## bromellite (BeO)
BEEF-vdW results
lattice constant a: 2.724 Å
lattice constant c: 4.423 Å
measured: a = 2.7, c = 4.384 Å (hexagonal)

## monoclinic YK3F6
B3LYP results
lattice constant a: 6.383 Å
lattice constant b: 6.621 Å
lattice constant c: 11.067 Å
cell angle β: 124.30 degrees
measured: a = 6.338, b = 6.543 Å (single crystal, single-crystal X-ray diffraction, on the paper's own axes)

## ferroelectric LiTaO3 (R3c)
HSE06, corrected for spin-orbit coupling results
calculated least direct gap: 5.33 eV
measured: smallest direct gap 4.9 eV (298 K)

## CaTe2O5 (P21/c)
PBE0 results
volume: 17.5 Å³ per atom
measured: volume 16.87 Å³/atom (293 K, diffraction)

## ZnTmCsTe3 (Cmcm), r2SCAN+rVV10 optimized structure
HISS results
remark: 4f levels left out
calculated band gap: 2.35 eV

## EuPd2Si2 (I4/mmm)
LAK results
energy of formation: -0.67 eV per atom

## TaPt3 (P21/m)
AM05 results
lattice constant a: 4.860 Å
lattice constant b: 5.525 Å
lattice constant c: 9.256 Å
cell angle β: 100.63 degrees

## ZrS3 (P21/m)
HSEsol results
energy of formation: -1.43 eV per atom
measured: formation enthalpy -619.8 kJ/mol (powder, assessed value from Chemical Thermodynamics of Zirconium)

## brucite MgO2H2
r2SCAN+D3 results
remark: of the electrons alone, at long wavelengths
refractive index: 1.59
birefringence: 0.00359
measured: refractive index 1.58 (brucite, at 589 nm), size of the birefringence 0.02 (brucite, single crystal, at 589 nm)

## NaAsS2 (P21/c)
HSE06 results
volume: 24.2 Å³ per atom
measured: volume 23.13 Å³/atom (diffraction)

## Ca4GdO10B3 (Cm)
HSE06 results
remark: of the electrons alone, at long wavelengths
refractive index: 1.70
birefringence: 0.0352
measured: size of the birefringence 0.033 (single crystal, at 1064 nm)

## Pb3BiP3O12 (Cc)
PBE0 results
energy of formation: -1.97 eV per atom

## SnCoCu2S4 (I-42m)
rVV10 results
energy of formation: -0.37 eV per atom

## In3Ce (Pm-3m)
r²SCAN results
cohesive energy: 3.33 eV per atom

## perovskite ScSmO3
RPBE results
lattice constant a: 5.844 Å
lattice constant b: 8.129 Å
lattice constant c: 5.590 Å
measured: a = 5.759, b = 7.963, c = 5.528 Å (orthorhombic perovskite, Pnma setting, powder X-ray diffraction, on the paper's own axes)

## CdNa2Ge2Se6 (Cc)
r2SCAN0 results
calculated band gap: 3.46 eV

## Li2Mo2O11Se2 (Pmn21), using the r²SCAN-relaxed structure
G₀W₀@HSE06 results
calculated least direct gap: 5.08 eV

## Cs2CrO4 (Pnma)
revPBE results
volume: 24.6 Å³ per atom
measured: volume 20.71 Å³/atom (diffraction)

## rutile SnO2 (P42/mnm), using the r²SCAN-relaxed structure
an optimally tuned hybrid with spin-orbit coupling results
calculated band gap: 3.54 eV
measured: band gap 3.6 eV (n-type)

## hexagonal perovskite Ta4Ba5O15
optB86b-vdW results
volume: 14.3 Å³ per atom
measured: volume 14.23 Å³/atom (diffraction)

## huanzalaite (WMgO4), using the r²SCAN-relaxed structure
G₀W₀@r2SCAN results
calculated least direct gap: 5.44 eV
measured: band gap 4.06 eV (wolframite, direct, optical absorption)

## MnI2 (P-3m1)
optB88-vdW results
spin moment of Mn: 4.40 μB
measured: ordered moment 4.6 μB (trigonal, for Mn, 1.3 K)

## ferrosilite (FeSiO3) (Pbca)
r2SCAN+D4 results
lattice constant a: 5.213 Å
lattice constant b: 18.491 Å
lattice constant c: 8.967 Å
measured: a = 5.237, b = 18.418, c = 9.078 Å (297 K, diffraction, on the paper's own axes)

## orpiment (As2S3) (P21/c)
GGA-PBE results
remark: it relaxed far from the starting structure
calculated least direct gap: 2.23 eV
measured: As2S3 (phase not stated): smallest direct gap 2.9 eV (single crystal, 10 K, strong direct-transition edge, optical absorption)